DFT results

HSE06 hybrid DFT predicts that NiCO₅ in P1, triclinic (moments alternating up-down-up-down) has a largest single-site spin moment (m_max) of 1.616 Bohr magnetons and an energy relative to the FM-initialized state of 0.447 meV per Ni atom.

r2SCAN meta-GGA gives SrMgSn₂Se₄ in Cmmm, orthorhombic (-1.5% (100) biaxial strain) an E(ε) − E(0) of 4.220 meV/atom and an avg. in-plane stress (+ = tension) of -1.683 GPa.

vdW-DF-C09 predicts that Y₆AsBi₃Sb₂ in C2, monoclinic (+3% uniaxial deformation along [100]) has a D(E) averaged from about 0.4 eV below to about 0.4 eV above EF of 0.177 states/eV per atom.

SCAN gives BaTiAs₂O₈ in C2/m, monoclinic a computed band gap Eg of 3.08 eV.

SG4 gives Zr₂MoSi₂ in P4/mbm, tetragonal a formation energy from the elements of -0.92 eV/atom.

DFT (PBEsol) predicts that Sr2ZnPAs in Cmc21 (at 4 GPa) has an absorption edge at α = 10 μm⁻¹ of 1.841 eV, a reflectance R at λ = 589 nm of 40.02 %, a refractive index at 589 nm of 4.282, an optical extinction coefficient at a wavelength of 589 nm of 0.810, a refractive index at 193 nm of 1.288 and an optical extinction coefficient at a wavelength of 193 nm of 1.908.

MACE-MPA-0 (machine-learned potential) gives Ba3IrO6 in C2/m a formation energy from the elements of -2.11 eV/atom.

PBE0 predicts that BiSeI in P2₁/m, monoclinic has an absorption edge at α = 10 μm⁻¹ of 3.330 eV, a reflectance R at λ = 589 nm of 25.71 %, a refractive index at 589 nm of 3.057, an optical extinction coefficient at a wavelength of 589 nm of 0.000, a refractive index at 193 nm of 0.899 and an optical extinction coefficient at a wavelength of 193 nm of 2.545.

PBEsol+U gives BaGaCuS₃ in Cmcm, orthorhombic (remark: doubtful: the gap is so narrow that the bands may be crossed or inverted) a computed direct band gap of 0.054 eV.

Experimentally, unstrained Ta2Co (C16, I4/mcm) has a band gap of 0 eV (a metal, no gap). mTASK predicts that Ta₂Co in I4/mcm, tetragonal (-3% uniaxial deformation along [110]) has a computed band gap Eg of 0.00 eV.

HSE12s gives CaCrF₆ in R3̄, rhombohedral (remark: doubtful: it relaxed to a cell whose proportions differ from the given one's by over 8%) a largest single-site spin moment (m_max) of 1.745 Bohr magnetons.

As measured, IrGe (Pnma) has a volume of 15.37 Å³/atom (diffraction). r2SCAN meta-GGA predicts that IrGe in Pnma, orthorhombic has an average volume per atom of 15.7 Å^3/atom.

r2SCAN meta-GGA gives ordered Hf₀.₂₅Ti₀.₇₅Si in Pmmm, orthorhombic (-1% uniaxial deformation along [100]) a D(E) averaged from about 0.2 eV below to about 0.2 eV above EF of 0.538 states/eV per atom, an E(ε) − E(0) of 0.668 meV/atom and an axial stress under uniaxial loading (tensile positive) of -1.400 GPa.

When PbHfS3 (Pnma) is measured, the volume is 23.40 Å³/atom (diffraction). HSE06 hybrid DFT predicts that PbHfS₃ in R3̄, rhombohedral has an average volume per atom of 25.1 Å^3/atom.

DFT (PBEsol) predicts that Pb₂C in Fm3̄m, cubic has an average volume per atom of 22.6 Å^3/atom.

r2SCAN meta-GGA predicts that HfRuIn₅ in P4/mmm, tetragonal has a B0 of 97 GPa.

PBEsol+SOC gives Mg₂FeIr₄Ge₃ in P4̄m2, tetragonal a magnetic moment per atom of 0.30 μB per atom.

rVV10 predicts that FeCo3Ni3 in P63/m (-1.2% biaxial strain in the (0001) plane) has a D(E) averaged from about 0.4 eV below to about 0.4 eV above EF of 0.811 states/eV per atom, a spin polarization near EF of -41.39 % and a largest single-site spin moment (m_max) of 2.579 Bohr magnetons.

Experimentally, CClN (Pmmn) has a volume of 21.63 Å³/atom (diffraction). rVV10 gives CClN in R3m an average volume per atom of 19.1 Å^3/atom.

HSE06+D3(BJ) predicts that C₃₁H₁₆Br₂N₉ in P1̄, triclinic (at p = 3 GPa) (remark: doubtful: the cell isn't fully relaxed) has a computed direct band gap of 0.228 eV.

PBEsol+DMFT gives CrRuIrGa in R3m, rhombohedral a computed band gap Eg of 0.00 eV.

DFT (PBEsol) gives Na₂HgSnS₂Te₂ in Fmm2, orthorhombic a D(E) averaged from about 0.2 eV below to about 0.2 eV above EF of 0.096 states/eV per atom.

r2SCAN meta-GGA predicts that a sheet of ordered AgBr₀.₅I₀.₅ (remark: doubtful) has an IP of 6.33 eV.

r2SCAN+rVV10 predicts that Sn₃SSe₅ in Cm, monoclinic (remark: doubtful) has an effective mass of electrons of 0.34 m0.

DFT (PBEsol) predicts that AgAu₄InSn₂ in Pmm2, orthorhombic has a cell length a of 5.166 Å, a c of 4.835 Å, a density of 13.18 g/cm3 and an avg. NN distance rNN of 2.849 Å.

SCAN gives FeCo3N in Pm-3m (+2.4% uniaxial strain along [110]) a D(E) averaged from about 0.2 eV below to about 0.2 eV above EF of 0.593 states/eV per atom, a spin polarization near EF of -74.20 % and a largest single-site spin moment (m_max) of 3.227 Bohr magnetons.

MACE-MPA-0 (machine-learned potential) gives CdSr₂O₃ in C2/c, monoclinic a shear modulus (VRH average) of 53.05 GPa, a polycrystalline Young's modulus (Hill) of 133.3 GPa, a maximum zone-centre vibrational frequency of the computational cell of 423.5 1/cm, a total energy with respect to the Immm-ordered phase of 0.485 meV/atom, a Poisson's ratio νH in the Hill approximation of 0.257 and a longitudinal sound velocity vl (polycrystalline) of 5.305 km/s.

DFT (PBEsol) gives NbIrCo in P6₃/mmc, hexagonal an average volume per atom of 13.6 Å^3/atom.

r2SCAN meta-GGA gives SrNbNO2 in P4mm a polycrystalline shear wave velocity of 3.175 km/s and a Debye temperature derived from elastic moduli of 435.9 K.

In the lab, Ge2N2O (Cmc21) shows a = 9.312, b = 5.755, c = 5.105 Å (time-of-flight neutron diffraction, on the paper's own axes). HSE06 hybrid DFT predicts that Ge₂N₂O in Cmc2₁, orthorhombic (+1.5% uniaxial deformation along [100]) has a cell length a of 9.491 Å, a lattice parameter b of 5.758 Å, a c of 5.118 Å, a density of 4.495 g/cm3, an avg. NN distance rNN of 1.781 Å and a shortest O–X distance (X in the first shell) of 1.756 Å.

r2SCAN meta-GGA predicts that 2H-YCuO₂ in P6₃/mmc, hexagonal (-2.4% (101̄0) biaxial strain) has an effective mass of electrons of 0.72 m0.

DFT-LDA gives Ba₂NbMoO₆ in Fm3̄m, cubic (at p = 5 GPa) (remark: not the ground state) a D(E) averaged from about 0.2 eV below to about 0.2 eV above EF of 0.351 states/eV per atom and a largest single-site spin moment (m_max) of 0.000 Bohr magnetons.